First-principles data

compound; symmetry; system; expt.; theory; computed electronic band gap [eV]
ordered MoS1.5Se0.5; Cm; sheet, 2 monolayers; MoS1.5Se0.5 (alloy, P63/mmc): optical gap 1.79 eV (1 layer, photoluminescence); HSE06@PBE; 1.61
YTaO4 (yttrium tantalate); I-4m2; (100) surface plane, 8.0 Å thick layer; bulk YTaO4 (phase not stated): optical gap 5.2 eV (luminescence excitation spectrum); DFT-PBEsol; 3.51